[HSE06@PBE] Ge2Bi2SeTe4 (Cm) (remark: doubtful: the k-points may have missed a band edge, or a crossing of bands): theoretical VBM–CBM gap = 0.6 eV
[HSE06@PBE] LaYH6O6 (P-6, no. 174), (0001) in-plane biaxial strain of +2.4%: theoretical VBM–CBM gap = 5.5 eV
[HSE06@PBE] SnGeSi14 (P-42m, no. 111), uniaxially strained by +1.5% along [001]: theoretical VBM–CBM gap = 0.8 eV
[LDA] TaMoCo4Ni2 (Amm2, no. 38), (010)-plane biaxial strain: +1.6%, cell clamped out of plane: theoretical VBM–CBM gap = 0.0 eV
[PW91] WReO6 (P4/mmm, no. 123): theoretical VBM–CBM gap = 0.0 eV
[GW (G0W0@PBE)] NaLiS2 (P63/mmc, no. 194), (0001)-plane biaxial strain: +3%, cell clamped out of plane: theoretical VBM–CBM gap = 2.7 eV
[GLLB-SC] InGa3P4 (Cm, no. 8), (100) in-plane biaxial strain of +1.2%: theoretical VBM–CBM gap = 1.9 eV
[HSE06@PBE] trigonal Te (P3221): theoretical VBM–CBM gap = 0.5 eV; vs expt.: band gap = 0.32 eV (300 K, direct)
[HSE] elpasolite CLYC, uniaxially strained by -1% along [110]: theoretical VBM–CBM gap = 6.4 eV; vs expt.: unstrained Cs2LiYCl6 (Fm-3m): band gap = 7.5 eV (estimate from optical spectroscopy)
[HSE06@PBE] LiGaS2 (lithium thiogallate) (P21, no. 4), uniaxially strained by +3.6% along [100]: theoretical VBM–CBM gap = 3.3 eV; vs expt.: unstrained LiGaS2 (orthorhombic Pna21): band gap = 4.15 eV (single crystal, optical absorption)
[GGA-PBEsol] IrCoTiSi6 (P3m1), at 4.5 GPa: theoretical VBM–CBM gap = 0.0 eV
[r2SCAN+rVV10] Ru4N (Pm-3m, no. 221): theoretical VBM–CBM gap = 0.0 eV
[GGA-PBEsol] TiTa (Cmmm, no. 65), uniaxially strained by -1.5% along [100]: theoretical VBM–CBM gap = 0.0 eV
[revPBE] Li2TaNbO6 (C2, no. 5): theoretical VBM–CBM gap = 3.8 eV
[HSE06@PBE] zinc-blende aluminum nitride: theoretical VBM–CBM gap = 4.6 eV; vs expt.: band gap = 5.34 eV (zinc blende, indirect)
[GGA-PBEsol] CrB-type ZrNi: theoretical VBM–CBM gap = 0.0 eV; vs expt.: band gap = 0 eV (CrB type, a metal, no gap)
[GGA-PBE] BaPbZr2O6 (Pmm2, no. 25), uniaxially strained by -0.8% along [001]: theoretical VBM–CBM gap = 3.4 eV
[r2SCANh] InGaTe2 (P-6m2, no. 187), (0001) in-plane biaxial strain of -0.8%: theoretical VBM–CBM gap = 0.9 eV
[GGA-PBEsol] Al (Fm-3m), +2% uniaxial strain along [111]: theoretical VBM–CBM gap = 0.0 eV; vs expt.: unstrained Al (Fm-3m): band gap = 0 eV (a metal, no gap)
[HSE06@PBE] GaAlN2 (I-42d, no. 122): theoretical VBM–CBM gap = 4.2 eV
[GW (G0W0@PBE)] Sb3AsSe3 (R3m, no. 160): theoretical VBM–CBM gap = 1.3 eV
[HSE] Pb4SSe3 (P4/mmm, no. 123), uniaxially strained by -4.5% along [001]: theoretical VBM–CBM gap = 0.3 eV
[GGA-PBEsol] BaZrO3 (barium zirconate) (Cmmm, no. 65), at the lattice parameters of PbZrO3: theoretical VBM–CBM gap = 3.1 eV; vs expt.: unstrained BaZrO3 (perovskite, Pm-3m): band gap = 5.0 eV (powder, optical spectroscopy)
[HSE06@PBE] zircon-type BTaO4: theoretical VBM–CBM gap = 5.6 eV
[HSE06@PBE] Ba2ZrSnO6 (P4/mmm): theoretical VBM–CBM gap = 4.1 eV; vs expt.: BaZr0.5Sn0.5O3 (alloy, Pm-3m): band gap = 4.2 eV (UV-vis diffuse reflectance at room temperature)
[HSE] ScInN2 (P4/mmm, no. 123), uniaxially strained by -0.5% along [100]: theoretical VBM–CBM gap = 1.7 eV
[rev-vdW-DF2] TaMo (R-3m, no. 166), (0001) in-plane biaxial strain of +1.5%: theoretical VBM–CBM gap = 0.0 eV
[LDA] VNbSiN (R3m), at 1.5 GPa: theoretical VBM–CBM gap = 0.0 eV
[r²SCAN] Pb3Ti2SnO9 (Pm, no. 6), (001) in-plane biaxial strain of +2.25%: theoretical VBM–CBM gap = 2.5 eV
[LDA] SnSiO4 (C2221, no. 20), uniaxially strained by +1.6% along [100]: theoretical VBM–CBM gap = 2.8 eV
[HSE] GeSi3 (P3m1, no. 156): theoretical VBM–CBM gap = 0.9 eV
[GGA-PBE] NbMnP (Pnma, no. 62), uniaxially strained by -1% along [010]: theoretical VBM–CBM gap = 0.0 eV